[LDA] Cu8Ir (I4/mmm, #139): calculated band-gap energy = 0.00 eV
[HSEsol] ordered In2Ga0.5Al0.5Pd (P-6m2, #187): calculated band-gap energy = 0.00 eV
[HSE06] BeCd3S2Te2 (Pm, #6), (001) plane strained biaxially by +1.5%: calculated band-gap energy = 1.29 eV
[r²SCAN] ordered Zr0.5Ti3.5AuAg (I4mm, #107), (001) plane strained biaxially by +1.5%: calculated band-gap energy = 0.00 eV
[HSE12s+SOC] Cd4Ge3Sr (P4/mmm, #123): calculated band-gap energy = 0.00 eV
[rev-vdW-DF2] ordered BiSbSe1.5Te1.5 (R-3m, #166), R-3m configuration, 20% heteroatomic pairs (remark: doubtful: the gap is so narrow that the bands may be crossed or inverted): calculated band-gap energy = 0.03 eV
[r²SCAN] AsLa4Te7 (P-4m2, #115): calculated band-gap energy = 0.00 eV
[PBEsol] Ru4Pt3 (I4/mmm): calculated band-gap energy = 0.00 eV
[r2SCAN-L] Ga2Mn2S5 (P-3m1, #164), ferromagnetic order: calculated band-gap energy = 0.00 eV [experimental value: Ga2Mn2S5 (P-3m1): band gap 1.58 eV (powder, diffuse reflectance)]
[BLYP] TaCrW2C3 (R3m), on the lattice of TaNbW2C3: calculated band-gap energy = 0.00 eV
[HSE06] USb2 (Pnma): calculated band-gap energy = 0.00 eV [experimental value: USb2 (P4/nmm): band gap 0 eV (a metal, no gap)]
[WC] In6MoO12 (R-3): calculated band-gap energy = 1.94 eV
[HSE06] MnN (manganese mononitride) (I4/mmm, #139), (001) plane strained biaxially by -1%: calculated band-gap energy = 0.00 eV
[ωB97X] Ga2BiSb (P-4m2), P-4m2 order with 17% unlike pairs: calculated band-gap energy = 2.22 eV
[LC-ωPBE] SiSSe (P21/c), +2% uniaxial strain along [001]: calculated band-gap energy = 8.88 eV
[GAM] Ga3Ni2Y2 (C2/m, #12): calculated band-gap energy = 0.00 eV